Q: What does GGA-PBE give for Al<sub>2</sub>PAs (space group R-3m) (under biaxial strain of +1% in the (0001) plane)?
A: The calculated energy gap is 0.0 eV.

In experiments on ZrO2 (Fm-3m), the band gap is 5.8 eV (cubic fluorite, indirect).
Task: estimate the HSE06@PBE result for cubic zirconium(IV) oxide (space group Fm-3m).
Answer: calculated energy gap 5.4 eV

Q: What does GGA-PBEsol give for rutile iron difluoride (fixed MnF<sub>2</sub> cell)?
A: The average distance from the Fe site to its 6 nearest neighbors is 2.124 angstrom.

Experimentally, Mg3Sb2 (α, P-3m1) has a band gap of 0.82 eV (298 K).
Q: What does GLLB-SC give for trimagnesium diantimonide (Mg<sub>3</sub>Sb<sub>2</sub>) (space group Pn-3m)?
A: The calculated energy gap is 1.6 eV.

Q: What does PET-OMat-S (machine-learned potential) give for AlGa<sub>3</sub> (space group I4/mmm) (at 4 gigapascals) (remark: without LO-TO splitting)?
A: The highest phonon wavenumber at q = 0 (without LO–TO splitting) is 208 1/cm.

Task: estimate the rSCAN result for Ca2ScNbO6 (space group P4/mmm).
Answer: calculated direct band gap 1.704 eV

Q: What does r²SCAN give for RuCo2Cu (space group Cm)?
A: The DOS near E<sub>F</sub> (about ±0.2 eV) is 0.773 states/eV per atom, the mean carrier speed at the Fermi energy is 3.207 10⁵ m/s, the spin polarization P close to the Fermi level is -25.08 % and the largest atomic spin magnetic moment is 1.958 μ_B.

Task: estimate the GGA-PBEsol result for InCu (space group Pm-3m).
Answer: formation energy 0.1 eV atom⁻¹

Q: What does TPSS give for Mn<sub>2</sub>PCl (space group P4mm)?
A: The largest atomic spin magnetic moment is 3.568 μ_B.

Experimentally, Si3N4 (c (cubic), Fd-3m) has a band gap of 4.8 eV.
Task: estimate the rVV10 result for willemite-II trisilicon tetranitride.
Answer: calculated direct band gap 4.317 eV

Task: estimate the DFT-LDA result for a sheet of P.
Answer: min. optical phonon freq. at Γ (imag. as negative) 436.2 1/cm

Task: estimate the WC result for CoFe<sub>2</sub>Mn (space group Pmmm).
Answer: magnetic moment 2.0 Bohr magnetons per atom

When GaAs (P63mc) is measured, the highest zone-centre phonon is 267 cm⁻¹ (nanostructure, Raman scattering at room temperature).
Task: estimate the RPBE result for 2H-gallium monoarsenide (under biaxial strain of -0.75% in the (0001) plane) (remark: without LO-TO splitting).
Answer: highest phonon wavenumber at q = 0 (without LO–TO splitting) 251 1/cm

Q: What does GGA-PBEsol give for InYN<sub>2</sub> (space group I4<sub>1</sub>/amd)?
A: The V/N is 14 A^3/atom.

Task: estimate the WC result for CuAu-ordered AlGaAs<sub>2</sub>.
Answer: V/N 23 A^3/atom

Task: estimate the PET-MAD-S 1.6+D3(BJ) (machine-learned potential) result for ZrHf<sub>3</sub>S<sub>6</sub>Se<sub>2</sub> (space group Pm) (under biaxial strain of +3% in the (001) plane).
Answer: strain energy per atom 18.69 meV per atom and avg. in-plane stress (+ = tension) 4.153 GPa